{"formula": "Ga2PAs", "sg": "Cm", "case": "-1.6% uniaxial strain along [001]", "xc": "GW (G₀W₀@PBEsol)", "theoretical bandgap [eV]": 1.6, "experiment": "unstrained Ga2PAs (alloy, F-43m): band gap 2.0 eV (300 K)"}
{"formula": "rock-salt lead selenide", "case": "-3% [111] uniaxial strain", "xc": "LDA+SOC", "theoretical bandgap [eV]": 0.0, "experiment": "unstrained PbSe (Fm-3m): band gap 0.26 eV (295 K, optical absorption edge)"}
{"formula": "PbZn2SeTe2", "sg": "Cm", "xc": "HSE06@PBE", "theoretical bandgap [eV]": 0.9}
{"formula": "Heusler InNi2Mg", "case": "biaxial ε∥ = +0.75%, (001) plane", "xc": "AM05", "theoretical bandgap [eV]": 0.0}
{"formula": "BiSc2O4Cl", "sg": "P4/mmm, tetragonal", "xc": "HSE06", "theoretical bandgap [eV]": 3.5}
{"formula": "SnSi3O8", "sg": "Immm", "xc": "PBE", "theoretical bandgap [eV]": 3.2}
{"formula": "niccolite (nickel arsenide)", "case": "at 10 GPa", "xc": "PBEsol", "theoretical bandgap [eV]": 0.0, "experiment": "NiAs (niccolite, P63/mmc) at ambient pressure: band gap 0 eV (metallic, no gap)"}
{"formula": "BiScSb2Te6", "case": "2D sheet", "xc": "WC", "theoretical bandgap [eV]": 0.8}